With PBEsol, we obtain for orthorhombic Y$_{2}$In$_{3}$N$_{5}$ in Immm a calculated band gap of 0.30 eV.

With revPBE, we obtain for AuCu5Sn6 in P-3m1 a calculated band gap of 0.00 eV.

With PBEsol, we obtain for cubic ZrPtSi in F$\bar{4}$3m a lattice constant a of 6.068 angstrom, a mass density of 9.346 g/cm^3 and an avg. NN distance r$_{NN}$ of 2.628 angstrom.

Calculations on SiGe in Cm (-0.8% biaxial strain in the (001) plane) with PBE yield a mean atomic volume of 21.8 Å3/atom.

With PBEsol, we obtain for tetragonal Gd$_{2}$O$_{2}$Te in I4/mmm a lattice constant a of 3.925 angstrom, a lattice parameter c of 12.44 angstrom, a mass density of 8.216 g/cm^3 and an avg. NN distance r$_{NN}$ of 2.490 angstrom. Experimentally, it has a = 3.96, c = 12.547 Å (powder X-ray diffraction).

With PET-MAD-S 1.6 (machine-learned potential), we obtain for tetragonal GaSc$_{4}$Al$_{2}$N$_{7}$ in I4mm a mean atomic volume of 10.3 Å3/atom.

Calculations on tetragonal GeYSbS$_{4}$ in I$\bar{4}$m2 (external pressure of 2 GPa) with PBEsol yield a mean atomic volume of 21.8 Å3/atom.

Calculations on trigonal VSSe in P3m1 with LDA yield a Fermi velocity averaged over the Fermi surface of 2.942 10⁵ m/s.

Calculations on orthorhombic Al$_{4}$PSb$_{3}$ in Pmm2 (biaxial ε$_{∥}$ = -1%, (001) plane) with PBEsol yield a lowest optical-branch frequency at the BZ center (negative for an imaginary mode) of 54.70 1/cm.

Calculations on HfSiC2 in P63mc (+0.5% biaxial strain in the (10-10) plane) with r2SCAN yield a static dielectric constant of 16.9.

Calculations on orthorhombic AgFeO$_{2}$ in Cmcm with PBE yield a lattice constant a of 3.019 angstrom, a b-axis lattice constant of 5.383 angstrom, a lattice parameter c of 12.47 angstrom, a mass density of 6.414 g/cm^3, an avg. NN distance r$_{NN}$ of 2.042 angstrom and a smallest first-neighbour distance of oxygen of 2.022 angstrom. Experimentally, AgFeO2 (delafossite, R-3m) has a density of 6.39 g/cm³ (single crystal, Berman balance in toluene).

With r2SCAN, we obtain for orthorhombic LaTaO$_{4}$ in Cmmm a calculated band gap of 2.81 eV.

Calculations on K2LiInCl6 in P4/mmm with PET-OMat-S (machine-learned potential) yield a lowest optical-branch frequency at the BZ center (negative for an imaginary mode) of -29.89 1/cm.

Calculations on HfPtSe4 in P2/m (+1% biaxial strain in the (100) plane, other dimensions held) with LDA (remark: doubtful: the gap is so narrow that the bands may be crossed or inverted) yield a calculated minimum vertical band gap of 0.511 eV.

Calculations on a sheet of WSSe with PBE (remark: without LO-TO splitting) yield a highest phonon wavenumber at q = 0 (without LO–TO splitting) of 408 1/cm.

With LDA, we obtain for monoclinic YGaAl$_{2}$N$_{4}$ in C2/m (+1% [100] uniaxial strain) an electron band mass of 0.43 m0.

Calculations on hexagonal LaNiLi in P$\bar{6}$2m (-3.6% [0001] uniaxial strain) with PBE yield a calculated band gap of 0.00 eV.

With PBEsol, we obtain for orthorhombic Na$_{2}$GeO$_{3}$ in Cmc2$_{1}$ (external pressure of 15 GPa) an electron band mass of 0.42 m0.

With PBE, we obtain for SrCd3Se4 in Pm-3m (remark: doubtful) a DOS near E$_{F}$ (about ±0.2 eV) of 0.139 states/eV per atom.

Calculations on monoclinic In$_{3}$Ga$_{3}$S$_{2}$Se$_{4}$ in Cm (-3% [100] uniaxial strain) with LDA (remark: doubtful: the gap is so narrow that the bands may be inverted) yield an electron band mass of 0.07 m0.

With r2SCAN, we obtain for orthorhombic Zr$_{4}$HfO$_{10}$ in Immm (external pressure of 3 GPa) a lattice constant a of 3.581 angstrom, a b-axis lattice constant of 5.064 angstrom, a lattice parameter c of 17.90 angstrom, a mass density of 7.195 g/cm^3, an avg. NN distance r$_{NN}$ of 2.189 angstrom and a smallest first-neighbour distance of zirconium of 2.193 angstrom.

Calculations on rock salt PbTe with rev-vdW-DF2 yield a mean atomic volume of 34.6 Å3/atom. Measurements on PbTe (Fm-3m) find a volume of 29.18 Å³/atom (diffraction).

With RPBE, we obtain for Sn3SSeTe in #107 a mean atomic volume of 30.9 Å3/atom.

With r2SCAN, we obtain for orthorhombic Cd$_{2}$Cr$_{2}$O$_{5}$ in Ima2 a magnetic moment per atom of 0.67 μ_B/atom.